Calculated properties

monoclinic ordered CdS0.75Te0.25 (No. 8), Cl substituting for Te, site fraction 1/4
functional: DFT-PBEsol
ΔE_sub: -0.25 eV

rhombohedral BaPbF6 (No. 148), (11-20) slab, 7.4 Å thick film
functional: mBEEF
ionization potential (IP): 9.98 eV

NbRu3 (P63/mmc), (0001) surface, 6.5 Å film
functional: rVV10
near-Fermi-level density of states (DOS, window half-width ≈ 0.2 eV): 1.251 states/eV per atom

tetragonal Ni2AgCuIn8 (No. 89), Fe substituting for Ni (site 2 of 2), site fraction 1/4
functional: DFT-HSE06
remark: doubtful: it includes the strain energy of another functional's geometry
ΔE_sub: 0.81 eV

triclinic Pt2NiPdS8 (No. 2)
functional: rVV10
formation energy per atom: -0.40 eV/atom

orthorhombic Rh2Ni3 (No. 71)
functional: SOGGA
total magnetic moment per atom: 0.65 μB/atom

monoclinic Ba2In2O5 (No. 12)
functional: MACE-MPA-0 (machine-learned potential)
V/N: 18.2 A^3/atom
observed: Ba2In2O5 (Ima2): volume 16.97 Å³/atom (diffraction)

orthorhombic Al2BP3 (No. 44), (100) slab, 3.6 Å thick film
functional: mTASK
electron affinity: 3.19 eV

cubic MgZrPtPd (No. 216), neutral antisite Pd on the Pt sublattice, 32-atom supercell
functional: HISS
near-Fermi-level density of states (DOS, window half-width ≈ 0.4 eV): 0.466 states/eV per atom

Ni5Ge, slab cut parallel to the (100) plane, approx. thickness 11 Å, Pd instead of the outermost Ni
functional: DFT (LDA)
remark: doubtful
WF: 4.92 eV

tetragonal CaMnFeSi2 (No. 119), Al substituting for Fe, site fraction 1/5
functional: DFT-r2SCAN
ΔE_sub: -0.22 eV

ScCu4P2 (R-3m), (11-20) surface, 3.9 Å film
functional: r2SCAN+rVV10
WF: 4.52 eV

monoclinic TiTa2VSi8 (No. 5), neutral Si vacancy (next to 2 Si, 4 Ta and 2 Ti), 36-atom supercell
functional: rev-vdW-DF2
near-Fermi-level density of states (DOS, window half-width ≈ 0.4 eV): 0.417 states/eV per atom

monoclinic Mg2Sn3ZnO6 (No. 6), neutral Mg vacancy (site 2 of 2), 24-atom host supercell, chemical potentials taken from the elemental phases
functional: HSE06+D3(BJ)
remark: doubtful: it includes the strain energy of another functional's geometry
defect formation enthalpy ΔH_f: 5.99 eV

monoclinic Zr2TaC2 (No. 15), neutral Zr interstitial, 30-atom host supercell, chemical potentials taken from the elemental phases
functional: r2SCAN+SOC
remark: doubtful: it includes the strain energy of another functional's geometry
defect formation enthalpy ΔH_f: 4.79 eV

Mn2Fe5 (P-1), (100) surface, 8.7 Å film
functional: DFT-HSE06
near-Fermi-level density of states (DOS, window half-width ≈ 0.2 eV): 0.274 states/eV per atom
near-E_F spin polarization: -8.24 %
largest local spin magnetic moment μ_spin: 4.239 μB